Eu2W3O12 (C2/c): calculated and measured properties

Volume: calculated: r2SCANh 13.89 Å³/atom; BLYP 15.26 Å³/atom; r2SCAN0 13.81 Å³/atom; HSE 14.12 Å³/atom; revPBE 15.27 Å³/atom; GGA-PBE 14.65 Å³/atom; DFT-LDA 13.19 Å³/atom; B3LYP 14.6 Å³/atom; r²SCAN 13.98 Å³/atom; r2SCAN+rVV10 13.69 Å³/atom; r2SCAN+D4 13.81 Å³/atom; PBE0 14.1 Å³/atom; HSEsol 13.63 Å³/atom; GGA-PBEsol 13.89 Å³/atom | expt.: 13.89 Å³/atom (diffraction)
Density: calculated: r²SCAN 7.32 g/cm³ | expt.: 7440 kg/m³, or 7.44 g/cm³